Computed values

Compound; Space group; System; Method; Remark; Result; expt.
MgBi2TiO6; R3; under biaxial strain of -0.8% in the (0001) plane; RPBE; -; conduction-band effective mass 0.92 mₑ; -
CsRbCr2F8; Pmmn; -; PBE+U; -; "lattice parameter a 7.720 angstrom; length of lattice vector b 7.737 angstrom; c lattice constant 6.612 angstrom"; -
Pt3PdGeSi3; Pm; -; SCAN; -; N(E) within ~0.2 eV of EF 0.223 states/eV per atom; -
HfWTi2Si4; Pm; -; PET-MAD-S 1.6 (machine-learned potential); -; formation enthalpy -0.61 eV per atom; -
Pb2SeTe; Pmn21; -; LDA; doubtful; direction-averaged hole mass mh (harmonic mean) 0.130 mₑ; -
HfTiS2Se2; -; freestanding sheet, biaxial in-plane strain ε = +6%; PBE; -; "mean nearest-neighbour distance 2.558 angstrom; thickness between the outermost atoms 2.826 angstrom; shortest center-to-vertex distance in the Hf coordination polyhedron 2.570 angstrom; maximum first-shell bond length around hafnium 2.721 angstrom"; -
Fe5NiO8; R-3m; -0.5% biaxial strain in the (0001) plane; PET-OMat-S (machine-learned potential); not the ground state; "strain energy 0.451 meV per atom; average in-plane stress (tensile positive) -1.349 GPa"; -
WMo3Te8; Imm2; -; PBEsol; -; calculated bandgap energy 0.67 eV; -
Si3V2CN4; R-3m; -; LDA; -; "mass per unit volume 4.899 g cm⁻³; mean nearest-neighbour distance 1.903 angstrom; lattice parameter a 2.849 angstrom; c lattice constant 36.76 angstrom; average distance from the Si site to its 6 nearest neighbors 1.992 angstrom"; -
TiGeSi2O8; Immm; under biaxial strain of -1% in the (100) plane; r2SCAN; -; calculated smallest valence-to-conduction band gap at the same k-point 2.123 eV; -
hexagonal lanthanum oxysulphide; P-3m1; under biaxial strain of -0.75% in the (0001) plane; PBE; -; cell volume per atom 19.7 A^3/atom; unstrained La2O2S (P-3m1): volume = 19.70 Å³/atom (diffraction)
K2PbSnI6; P4/mmm; -; r²SCAN+rVV10; -; formation enthalpy -1.18 eV per atom; -
fcc cadmium metal; -; -; PBEsol; doubtful; "mean Fermi speed 14.53 10⁵ m/s; ΔE vs. HCP 16.74 meV per atom"; -
InGaN2; P3m1; +3% uniaxial strain along [11-20]; PBE; -; average strain perpendicular to the loading direction -0.803 %; -
Hf3ZrO8; P2/m; -; LAK; doubtful; conduction-band effective mass 1.03 mₑ; -
PtNi3AuZn3; P-4m2; -; PBE; -; calculated bandgap energy 0.00 eV; -